LDA predicts that SnSi4CGe4 (R3m) (at 6 GPa) has a unit-cell edge length a of 3.717 angstrom, a c of 46.61 angstrom, a D_calc of 4.766 g/cm^3, a mean nearest-neighbor separation of 2.222 angstrom, a minimum first-shell coordination distance d_min of C of 1.871 angstrom and a longest center-to-vertex distance in the C coordination polyhedron of 1.871 angstrom.
PBEsol predicts that AlGeNa (F-43m, #216) has a Hill shear modulus of 33.58 GPa, a VRH Young's modulus of 81.74 GPa, a C11 of 104.8 GPa, a C12 of 19.80 GPa and a C44 of 28.66 GPa.
Experiment gives FNa (Fm-3m) a band gap of 11.6 eV (NaCl structure). HSE06@PBE predicts that rock-salt FNa (Fm-3m, #225) has a calculated band gap of 8.51 eV.
MACE-MPA-0 (machine-learned potential) predicts that CoHf2PtSi4 (Pm, #6) ((001) biaxial strain, ε = +4.5%) (remark: doubtful: it relaxed to a cell whose proportions differ from the given one's by over 8%) has a strain energy of 28.88 meV atom⁻¹ and a direction-averaged in-plane stress σ_ip (positive for tension) of 5.726 GPa.
PBEsol gives ordered ScIn0.5Ga0.5S3 (Cm, #8) (remark: without LO-TO splitting) a top zone-centre optical mode of 404 cm-1.
r²SCAN predicts that FeB-type HfSi (Pnma) (+2% uniaxial strain along [100], other dimensions held) has a mean nearest-neighbor separation of 2.582 angstrom, a minimum first-shell coordination distance d_min of Hf of 2.704 angstrom and a longest center-to-vertex distance in the Hf coordination polyhedron of 2.914 angstrom.
In the lab, OZn (P63mc) shows a band gap of 3.3 eV (298 K). HSE06+D3(BJ)-ATM predicts that zincite (OZn) has a calculated band gap of 2.53 eV.
PBE predicts that ordered Hf0.75Zr0.25O2 (P-42m, #111) (remark: doubtful) has a hole eff. mass (directional harmonic avg.) of 1.276 mₑ.
SevenNet-l3i5+D3(BJ) (machine-learned potential) predicts that AgBiO2 (P21/m) has a volume of 17.9 A^3/atom.
PBEsol gives ordered HfS1.25Te0.25Se0.5 (Cm, #8) a formation enthalpy of -1.42 eV/atom.
MACE-MPA-0 (machine-learned potential) gives PtCo3Si4 (Amm2) (+1.12% shear strain between [100] and [001]) a strain energy of 0.406 meV atom⁻¹ and a shear stress τ of 0.969 GPa.
r²SCAN gives MgSeTe2Zn2 (P3m1, #156) a calculated band gap of 1.07 eV.
PBE gives ordered Ba0.5Sr0.5TiO3 (P4/mmm, #123) (remark: doubtful) a hole eff. mass (directional harmonic avg.) of 1.091 mₑ.
Experiment gives O2Si (P3221) a volume of 12.62 Å³/atom (diffraction). PBE predicts that alpha-quartz O2Si has a volume of 13.4 A^3/atom.
GW (G0W0 from PBE) predicts that AsGa2InSb2 (P3m1, #156) (pressure: 6 GPa) has a calculated band gap of 0.87 eV.
optB88-vdW predicts that ordered Hf0.5Ti0.5S2 (P-3m1, #164) (under uniaxial strain of +2.4% in the [0001] direction, other dimensions fixed) (remark: without LO-TO splitting) has a top zone-centre optical mode of 349 cm-1.
PBE0@PBE gives CsF2N2Re (C2/c, #15) a calculated band gap of 2.65 eV.
Experiment gives NaO3V (C2/c) a = 10.543, b = 9.458, c = 5.876 Å (powder XRD, on the paper's own axes). Experiment gives unstrained NaO3V (α, monoclinic, C2/c) a density of 2.91 g/cm³ (single crystal, calculated from measured cell, X-ray density). PBEsol predicts that alpha-NaO3V ((100) biaxial strain, ε = -0.5%) has a unit-cell edge length a of 10.69 angstrom, a b-axis lattice constant of 9.495 angstrom, a c of 5.869 angstrom, a D_calc of 2.888 g/cm^3, a mean nearest-neighbor separation of 1.815 angstrom and a minimum first-shell coordination distance d_min of O of 1.642 angstrom.
HSE06 gives ordered Sc0.25Ga0.25Al0.5N (Pm, #6) (shear strain of +5.4% between the [001] and [010] directions) a calculated E_g^dir of 4.445 eV.
Measurements on unstrained NSc (Fm-3m) find a Debye temperature of 721 K. SevenNet-l3i5 (machine-learned potential) gives NSc (Fm-3m, #225) (keeping the TiN lattice) a longitudinal wave velocity of the polycrystalline aggregate of 11.79 km/s, a polycrystalline transverse sound velocity of 6.487 km/s and an elastic Debye temperature θ_D of 1013 K.
PBEsol gives W3AlC2 (P63/mmc) a unit-cell edge length a of 3.035 angstrom, a c of 18.53 angstrom, a D_calc of 13.53 g/cm^3, a mean nearest-neighbor separation of 2.229 angstrom, a minimum first-shell coordination distance d_min of Al of 2.805 angstrom and a longest center-to-vertex distance in the Al coordination polyhedron of 3.035 angstrom.
vdW-DF-cx predicts that InAlNSb (Cm) has a formation enthalpy of -0.28 eV/atom.
PBEsol predicts that NbAl2 (P6222) has a volume of 16.6 A^3/atom.
In experiments on AlSb (sphalerite, F-43m), the band gap is 1.58 eV (300 K, indirect). GW (G0W0 from PBE) gives wurtzite AlSb a calculated band gap of 1.70 eV.
HSE06 gives CdMnTe2 (P-3m1, #164) a largest single-site spin moment (m_max) of 4.492 Bohr magnetons.
MACE-MPA-0 (machine-learned potential) predicts that ordered TaAs0.5P0.5 (P-6m2, #187) has a volume of 16.3 A^3/atom.
r²SCAN gives TiTa5Ru6 (P2/m) (-1% biaxial strain in the (010) plane) a longest center-to-vertex distance in the Ru coordination polyhedron of 3.078 angstrom and a strain perpendicular to the (010) plane of 0.999 %.
PBEsol gives WC-type NNb ((10-10) biaxial strain, ε = -1.2%) a density of states within about 0.2 eV of the Fermi energy of 0.122 states/eV per atom, a strain energy of 7.531 meV atom⁻¹ and a direction-averaged in-plane stress σ_ip (positive for tension) of -9.278 GPa.
PBE+U gives Ag2Cr3O8Sb (R-3m, #166) a net magnetization of 0.00 Bohr magnetons per atom.
PET-OMAD-S (machine-learned potential) predicts that a sheet of PbSe (remark: without LO-TO splitting) has a top zone-centre optical mode of 163 cm-1.
PBE gives 1T-PtSe2 (remark: doubtful) a density of states within about 0.2 eV of the Fermi energy of 0.220 states/eV per atom and a mean Fermi speed of 4.297 10⁵ m/s.
PBEsol gives Cs2I6Sn double perovskite (-2% uniaxial deformation along [001]) a D_calc of 4.961 g/cm^3, a mean nearest-neighbor separation of 3.134 angstrom, a minimum first-shell coordination distance d_min of Sn of 2.864 angstrom, a longest center-to-vertex distance in the Sn coordination polyhedron of 2.874 angstrom and an average strain perpendicular to the loading direction of 0.812 %.